{"compound": "V2Hf2AsP", "space_group": "Cmmm", "method": "r2SCAN", "volume per atom [Å^3/atom]": 15.6}
{"compound": "TaSb", "space_group": "P-6m2", "method": "r2SCAN+rVV10", "volume per atom [Å^3/atom]": 20.8}
{"compound": "monoclinic ScOF", "space_group": "P21/c", "method": "r2SCAN", "volume per atom [Å^3/atom]": 11.4, "experiment": "volume = 11.46 Å³/atom (diffraction)"}
{"compound": "Be(OH)2", "space_group": "Cmc21", "method": "r2SCAN+rVV10", "volume per atom [Å^3/atom]": 6.9, "experiment": "Be(OH)2 (P212121): volume = 7.38 Å³/atom (diffraction)"}
{"compound": "Ag2BaCl4", "space_group": "I422", "method": "r2SCAN", "volume per atom [Å^3/atom]": 27.0}
{"compound": "Ti2Ge2SbS", "space_group": "P4/nmm", "method": "r2SCAN", "volume per atom [Å^3/atom]": 17.3}
{"compound": "YZr4Si3", "space_group": "Cmcm", "method": "r2SCAN", "volume per atom [Å^3/atom]": 20.2}
{"compound": "Ga5IrHf3", "space_group": "P-62m", "method": "r2SCAN", "volume per atom [Å^3/atom]": 16.9}
{"compound": "ZnAgBr3", "space_group": "C222", "method": "r2SCAN+rVV10", "volume per atom [Å^3/atom]": 28.7}
{"compound": "ScYGe3S", "space_group": "Cmcm", "method": "r2SCAN", "volume per atom [Å^3/atom]": 19.7}
{"compound": "Pb2PdCl6", "space_group": "C2/m", "method": "r2SCAN", "volume per atom [Å^3/atom]": 27.7}
{"compound": "NbNaN2", "space_group": "R-3m", "method": "r2SCAN", "volume per atom [Å^3/atom]": 11.9}
{"compound": "GaPtTa", "space_group": "F-43m", "method": "r2SCAN", "volume per atom [Å^3/atom]": 18.2}
{"compound": "NpGeAs", "space_group": "P21/m", "method": "r2SCAN", "volume per atom [Å^3/atom]": 23.5}
{"compound": "Be2IrBa", "space_group": "P6/mmm", "method": "r2SCAN", "volume per atom [Å^3/atom]": 20.6}
{"compound": "Y2GeI2", "space_group": "R3m", "method": "r2SCAN+rVV10", "volume per atom [Å^3/atom]": 33.0}
{"compound": "Be2Hf2I", "space_group": "P-6m2", "method": "PBE", "volume per atom [Å^3/atom]": 17.6}
{"compound": "Bi2Pt3Se2", "space_group": "I2_13", "method": "r2SCAN", "volume per atom [Å^3/atom]": 22.8}
{"compound": "SmCuAs2", "space_group": "P4/nmm", "method": "r2SCAN", "volume per atom [Å^3/atom]": 19.4}
{"compound": "Ba3SrTa2O9", "space_group": "P63/m", "method": "r2SCAN", "volume per atom [Å^3/atom]": 16.5, "experiment": "volume = 16.35 Å³/atom (diffraction)"}
{"compound": "Zr5Al2Si", "space_group": "Cmcm", "method": "r2SCAN", "volume per atom [Å^3/atom]": 20.4}
{"compound": "CsCuSnBr6", "space_group": "P1", "method": "r2SCAN+rVV10", "volume per atom [Å^3/atom]": 31.7}
{"compound": "EuGeF", "space_group": "R-3m", "method": "r2SCAN", "volume per atom [Å^3/atom]": 20.2}
{"compound": "MnMg2LiH6", "space_group": "Fm-3m", "method": "r2SCAN", "volume per atom [Å^3/atom]": 7.3}
{"compound": "1T-ZrTe2", "space_group": "P-3m1", "method": "r2SCAN+D4", "volume per atom [Å^3/atom]": 31.5}
{"compound": "YSbSe", "space_group": "Imm2", "system": "spin polarization neglected", "method": "r2SCAN+rVV10", "volume per atom [Å^3/atom]": 25.2}
{"compound": "ZnY2O3S", "space_group": "P6_3mc", "method": "r2SCAN", "volume per atom [Å^3/atom]": 15.5}
{"compound": "B2 RhFe", "space_group": "Pm-3m", "method": "r2SCAN", "volume per atom [Å^3/atom]": 13.4, "experiment": "volume = 13.41 Å³/atom (diffraction)"}
{"compound": "ReScB4", "space_group": "Cmmm", "method": "r2SCAN", "volume per atom [Å^3/atom]": 9.7}
{"compound": "ThRu3B2", "space_group": "P6/mmm", "method": "PBE", "volume per atom [Å^3/atom]": 13.6, "experiment": "volume = 13.54 Å³/atom (diffraction)"}
{"compound": "ScRh3B2", "space_group": "P6/mmm", "method": "r2SCAN", "volume per atom [Å^3/atom]": 12.6}
{"compound": "PrMg4Zr", "space_group": "P4/nmm", "method": "r2SCAN", "volume per atom [Å^3/atom]": 24.2}